DFT results

When ordered In₀.₇₅Al₀.₂₅P₀.₅As₀.₅ (No. 25) is calculated with PBEsol+D3(BJ), the computed bandgap is 0.5 eV.
We ran GFN1-xTB (tight binding) on wurtzite InN (P63mc) (+1% biaxial strain in the (11-20) plane, other dimensions held) and found that its softest optical mode frequency at q = 0 (negative if unstable) is 68.69 cm-1.
When Ir1 Se2 (No. 164) is calculated with PBE+D3(BJ), the DOS at the Fermi level is 0.602 states/eV per atom and the mean carrier speed at the Fermi energy is 4.509 10⁵ m/s.
We ran DFT-PBEsol on C1 N1 Ta1 V1 (No. 160) (lattice parameters set to TaNbCN values) and found that its mean nearest-neighbour distance is 2.151 Å and its average distance from the V site to its 6 nearest neighbors is 2.212 Å.
When NiTi (P21/m) is calculated with PET-MAD-S 1.6 (machine-learned potential), the volume per atom is 14 Å³/atom. In the lab, it shows a volume of 13.69 Å³/atom (diffraction).
When CeBrCl2 (Pm) is calculated with DFT-PBEsol, the net magnetic moment μ is 0.2 Bohr magnetons per atom.
When rutile VO₂ (No. 136) (+1.2% (001) biaxial strain) is calculated with rev-vdW-DF2, the near-Fermi-level density of states (DOS, window half-width ≈ 0.2 eV) is 0.548 states/eV per atom, the spin polarisation in the vicinity of the Fermi level is 87.80 % and the highest spin moment of any atom is 1.025 μB.
We ran vdW-DF-C09 on Al1 In2 O6 Sc1 (No. 146) and found that its harmonic average of the effective mass of holes over crystal directions is 1.601 m_0, its Voigt–Reuss–Hill shear modulus is 74.35 GPa, its VRH Young's modulus is 195.7 GPa, its C11 is 313.3 GPa and its C12 is 161.0 GPa.